DFT results

1. MgBaAsH (space group #156), fixed BaMgSbH cell: HSE06 calculated smallest direct gap 2.244 eV
2. LuHAt₂ (space group #194): rVV10 min. optical phonon freq. at Γ (imag. as negative) 11.97 1/cm
3. Ru₃Cr (space group #221): SevenNet-l3i5 (machine-learned potential) atomic volume 13.5 Å³/atom
4. CuO (space group F-43m), -2.4% uniaxial strain along [110]: LDA (remark: without LO-TO splitting) highest Γ-point phonon frequency 394 1/cm [experiment: unstrained CuO (monoclinic (tenorite), C2/c): highest zone-centre phonon 625 cm⁻¹ (powder, 300 K, Raman spectroscopy)]
5. Co₂BaF₆ (space group #162), uniaxially strained by +1.6% along [11-20]: r2SCAN largest on-site spin moment 2.699 μB, strain energy E_s 0.494 meV per atom, uniaxial tensile stress (negative in compression) 0.650 GPa
6. Ru2Al2Ge (space group P-3m1), on the lattice of Co2Al2Ge: BEEF-vdW mean density of states in a window of roughly ±0.2 eV centred on E_F 0.474 states/eV per atom
7. MoV₃ (space group #63): PBEsol min. optical phonon freq. at Γ (imag. as negative) 181.7 1/cm, electron-phonon interaction constant lambda 0.766, electron mean free path (EMFP) at 300 K 3.138 nm
8. Nb₂Ta₃MoC₃ (space group #156): r2SCAN E_f -0.60 eV/atom
9. MgSnN2 (space group R3m): r2SCAN (remark: doubtful) E_f -0.36 eV/atom
10. Cu₃CsSSe (space group #156): HSE06 effective mass of electrons 0.47 m0
11. SnIn₂ (space group #12): r2SCAN E_f 0.08 eV/atom
12. TiVN2 (space group C2/m): r2SCAN (remark: doubtful: a missing or small moment may come from starting with too little spin, or none) mean density of states in a window of roughly ±0.4 eV centred on E_F 0.565 states/eV per atom, maximum phonon frequency at Γ (simulation cell) 611.9 1/cm
13. Mo₂TiSi₆ (space group #21): HSE06 (remark: doubtful: it includes the strain energy of another functional's geometry) E_f -0.54 eV/atom
14. AlNaCs₂Br₃F₃ (space group #42): LDA (remark: doubtful) direction-averaged hole mass m_h (harmonic mean) 1.010 m0
15. Zn₈SeTe₇ (space group #156), -3% isotropic strain within the (10-10) plane: r2SCAN strain energy E_s 15.92 meV per atom, mean in-plane normal stress in the tension-positive convention -3.128 GPa
16. Gd3GaO (space group Pm-3m): PBEsol (remark: not the ground state) atomic volume 20.7 Å³/atom
17. Sc2S (space group P4/nmm), +0.75% biaxial strain in the (100) plane: r2SCAN (remark: without LO-TO splitting) highest Γ-point phonon frequency 343 1/cm
18. Ti4AuSnC2 (space group P-6m2): PBEsol electrical resistivity at 300 K 44.3 μΩ cm
19. PbCaF4 (space group I41/amd): PET-MAD-S 1.6 (machine-learned potential) C44 26.14 GPa, ν_VRH 0.331, speed of sound (longitudinal, polycrystalline) 4.486 km s⁻¹, isotropic aggregate V_S 2.253 km s⁻¹, Debye temperature from elastic wave velocities 302.2 K
20. TiGeO₄ (space group #65), uniaxially strained by -1.5% along [001]: r2SCAN longest center-to-vertex distance in the O coordination polyhedron 1.998 Å, mean transverse strain ε_trans 0.488 %
21. Ta₂KNaS₄ (space group #164): WC calculated smallest direct gap 1.366 eV
22. Al₃Zn₃Ag₂ (space group #155): OFR2 (remark: doubtful: it includes the strain energy of another functional's geometry) E_f 0.00 eV/atom
23. Hg2Mg4SeTe5 (space group P3m1): r2SCAN min. optical phonon freq. at Γ (imag. as negative) 15.91 1/cm
24. VTiGe (space group #129): HSE06 mean density of states in a window of roughly ±0.2 eV centred on E_F 0.431 states/eV per atom, Hill-averaged shear modulus G_H 58.17 GPa, VRH-averaged elastic modulus E 156.7 GPa, C11 205.0 GPa, C12 197.3 GPa, C13 93.97 GPa
25. Si (space group #12), uniaxially strained by +1% along [100]: r2SCAN min. optical phonon freq. at Γ (imag. as negative) 100.5 1/cm, average lattice thermal conductivity at 300 K 63.93 W/m-K, directionally averaged lattice thermal conductivity at 300 K without isotope scattering 66.61 W/m-K [experiment: unstrained Si (Fd-3m): thermal conductivity 156 W/(m K) (300 K, bulk)]
26. HfTi2 (space group P6/mmm): r2SCAN atomic volume 18.9 Å³/atom
27. SeO2 (space group Ama2): PBEsol calculated E_g 3.49 eV
28. SnBa₂I₆ (space group #12): rVV10 min. optical phonon freq. at Γ (imag. as negative) 14.40 1/cm
29. SnCuY₃S₇ (space group #173), +1% isotropic strain within the (0001) plane: r2SCAN+D3(BJ)-ATM calculated smallest direct gap 1.929 eV
30. Mn2CoGe (space group F-43m), -0.75% uniaxial strain along [001]: PBEsol (remark: doubtful) mean density of states in a window of roughly ±0.2 eV centred on E_F 0.827 states/eV per atom, average Fermi velocity 1.244 10⁵ m/s, spin polarization near E_F 97.36 %, largest on-site spin moment 2.634 μB, strain energy E_s 0.217 meV per atom, uniaxial tensile stress (negative in compression) -0.917 GPa
31. SrGeF₆ (space group #148): PBEsol static k value 5.0
32. SnCo₂Zr₂ (space group #65): HSE06 (remark: doubtful: it relaxed to a cell whose proportions differ from the given one's by over 8%) calculated E_g 0.00 eV